formula; space group; system; theory; remark; result; measured
Cs2SnI6; Fm-3m; -; revPBE; -; B0 4 GPa; -
Ho2Fe7Ag4In12; Cmmm; -; PBE; -; formation energy per atom 0.14 eV/atom; -
Cu6VZr; Pmm2; -; PBE; -; "density 8.049 g/cm³; mean nearest-neighbour distance 2.558 Å; unit-cell parameter a 4.292 Å; lattice parameter b 5.714 Å; lattice constant c 4.403 Å; ⟨dNN⟩ (V site, 12-fold coordination) 2.630 Å"; -
Sn2S3Se; Cm; biaxially strained by +1.2% in the (100) plane; PBE+D3(BJ); -; calculated minimum vertical band gap 0.823 eV; -
anti-NiAs-type niobium mononitride; -; +1.6% (0001) biaxial strain, out-of-plane dimension fixed; PBEsol; without LO-TO splitting; ω_max(Γ) 634 1/cm; -
InSc4N5; R-3m; -; PBEsol; -; calculated E_gap 0.38 eV; -
SnZrPb2O6; P4/mmm; at 8 GPa; TPSS; -; electron effective mass 0.27 m_e; -
Y3Sc2In3N8; Cm; +3% biaxial strain in the (010) plane, other dimensions held; PBEsol; -; "energy difference ΔE with respect to the unstrained lattice 28.53 meV per atom; mean biaxial stress (tension positive) 11.28 GPa"; -
Cd2SSe; P3m1; -; PET-OMat-S (machine-learned potential); -; B0 49 GPa; -
Cr2Te2O7; Imma; -; r2SCAN; -; maximum atom-resolved spin moment 3.840 μ_B; -
Co2NiK4O6; C2/m; -; r2SCAN; -; maximum atom-resolved spin moment 1.690 μ_B; -
fluorite hafnium dioxide; -; -; PET-OMat-S (machine-learned potential); -; lowest optical-branch frequency at the BZ center (negative for an imaginary mode) 235.1 1/cm; -
Na2Mg5Sn3; I4/mmm; -; rSCAN; doubtful; electronic density of states near the Fermi level (within about 0.2 eV) 0.289 states/eV per atom; -
Cd3Mg3SeTe5; P3m1; biaxially strained by +1.2% in the (10-10) plane; r2SCAN; -; calculated minimum vertical band gap 1.101 eV; -
VGaGe2; R3m; -; PBEsol; -; average volume per atom 16.2 Å³/atom; -
GaCaGeH; P3m1; biaxially strained by +2% in the (0001) plane; PBE; doubtful; mean nearest-neighbour distance 2.123 Å; -
CdZnS2; P3m1; +2% biaxial strain in the (0001) plane; PBEsol; -; out-of-plane strain normal to (0001) -1.461 %; -
MgZn2O3; P-3m1; +1.5% biaxial strain in the (0001) plane; GW (G0W0@PBE); -; calculated minimum vertical band gap 3.284 eV; MgZn2O3 (alloy, P63mc): band gap = 3.99 eV (film, optical transmission)
Ge2ScSb3Te4Se4; Cm; -; PBEsol; -; "density 5.866 g/cm³; mean nearest-neighbour distance 2.726 Å; unit-cell parameter a 13.05 Å; lattice parameter b 5.745 Å; lattice constant c 11.76 Å; interaxial angle β in the conventional cell 117.5 deg"; -
Zr3HfO8; Pmmm; at 3 GPa; PBE; -; "unit-cell parameter a 3.592 Å; lattice parameter b 5.080 Å; lattice constant c 7.184 Å; density 7.349 g/cm³; mean nearest-neighbour distance 2.198 Å; minimum distance from O to its nearest neighbors 2.197 Å"; -
In2Sc2YN5; Imm2; biaxially strained by -1% in the (001) plane; PBEsol; -; calculated minimum vertical band gap 0.864 eV; -
PtAgCu3; Cm; -; PET-OMat-S (machine-learned potential); -; average volume per atom 13.8 Å³/atom; -
GeSi3C4; Cm; -; GFN1-xTB (tight binding); -; average volume per atom 11.5 Å³/atom; -
VNiAs2; Pmn21; uniaxial strain ε = -1.6% along [100]; PBEsol; -; "electronic density of states near the Fermi level (within about 0.2 eV) 0.728 states/eV per atom; spin polarization near the Fermi level -18.51 %; maximum atom-resolved spin moment 0.583 μ_B; energy difference ΔE with respect to the unstrained lattice 1.164 meV per atom; stress along the uniaxial loading direction (positive for tension) -1.509 GPa"; -